DFT results

H6 Na2 Pt1 in No. 162 | HSE06 | calculated minimum direct band gap 4.62 eV
I4 K1 Rh1 in No. 13 | r2SCAN+rVV10 | calculated minimum direct band gap 1.20 eV
spinel HgIn$_2$S$_4$ | HSE06 | calculated minimum direct band gap 1.78 eV; vs observed: smallest direct gap = 1.75 eV (optical reflection)
Ba1 Hf1 Se3 in No. 62 | HSE06 | calculated minimum direct band gap 1.06 eV
SrCaBr2F2 in Pmma | HSE06 | calculated minimum direct band gap 6.24 eV | calculated density 3.98 g/cm^3 | E$_{hull}$ (compound itself excluded from the hull) 18 meV atom⁻¹
F6 Na1 Rh1 Tl2 in No. 225 | HSE06 | calculated minimum direct band gap 3.99 eV
Bi2 Ga1 K2 Rb1 in No. 72 | HSE06 | calculated minimum direct band gap 0.45 eV
Li2 O4 Sc1 Y1 in No. 26 | HSE06 | calculated minimum direct band gap 6.09 eV
Dy1 H1 O1 in No. 62 | HSE06 (remark: 4f levels left out) | calculated minimum direct band gap 4.71 eV
F3 Li1 Pb1 in No. 148 | HSE06 | calculated minimum direct band gap 5.37 eV
Li3 O3 Rh1 in No. 8 | HSE06 | calculated minimum direct band gap 3.44 eV
Bi6 O7 Se2 in No. 5 | HSE06 | calculated minimum direct band gap 2.19 eV